Simulation summary

[mBJ] SnSi3O8 (space group R3m): calculated minimum direct energy gap = 5.556 eV
[HSEsol] Cs4BiTaCl12 (space group P-3m1): calculated minimum direct energy gap = 2.368 eV
[HSE06@PBE] MgZnTe2 (space group P-4m2), +2.4% biaxial strain in (110), no Poisson relaxation: calculated minimum direct energy gap = 2.009 eV
[rSCAN] Ba2ScTaO6 (space group P4/mmm), +1.5% uniaxial strain along [100]: calculated minimum direct energy gap = 1.602 eV [expt.: unstrained Ba2ScTaO6 (Fm-3m): band gap 4.66 eV (powder, diffuse reflectance)]
[GW (G0W0@LDA)] 2H-MoTe2: calculated minimum direct energy gap = 1.344 eV [expt.: smallest direct gap 1.03 eV (room-temperature photoluminescence)]
[HSE06] rock-salt NaF: calculated minimum direct energy gap = 8.501 eV [expt.: band gap 11.5 eV (approximate value)]
[PBE0] AgSbCl4 (space group C2/m), (100) biaxial strain, ε = +2%: calculated minimum direct energy gap = 3.490 eV
[GW (G0W0@PBE)] InAl3N4 (space group P3m1): calculated minimum direct energy gap = 2.403 eV
[PBEsol] BC8 C, (110) biaxial strain, ε = -2.4%: calculated minimum direct energy gap = 2.041 eV [expt.: unstrained C (diamond, Fd-3m): smallest direct gap 7.0 eV (approximate, optical spectrum threshold)]
[HSEsol] Ba2TiSnO6 (space group P4mm), with the lattice vectors of Pb2TiSnO6: calculated minimum direct energy gap = 3.522 eV
[r²SCAN+D4] cubic LaAlO3 (space group Pm-3m), +1.6% biaxial strain in (001), no Poisson relaxation: calculated minimum direct energy gap = 3.990 eV [expt.: unstrained LaAlO3 (perovskite, R-3c): band gap 5.6 eV]
[HSE06@PBE] Ga8P7Sb (space group Cm): calculated minimum direct energy gap = 0.947 eV
[WC] WMoS4, two-dimensional crystal, +1.5% in-plane biaxial strain: calculated minimum direct energy gap = 1.555 eV
[PBE] GaAlN2 (space group P3m1), (0001) biaxial strain, ε = +1%: calculated minimum direct energy gap = 2.243 eV
[optB88-vdW] fergusonite LaNbO4: calculated minimum direct energy gap = 3.698 eV [expt.: band gap 4.35 eV (monoclinic fergusonite, powder, UV-vis diffuse reflectance)]
[PBE] Ca6PBiCl6 (space group P4/mmm): calculated minimum direct energy gap = 1.696 eV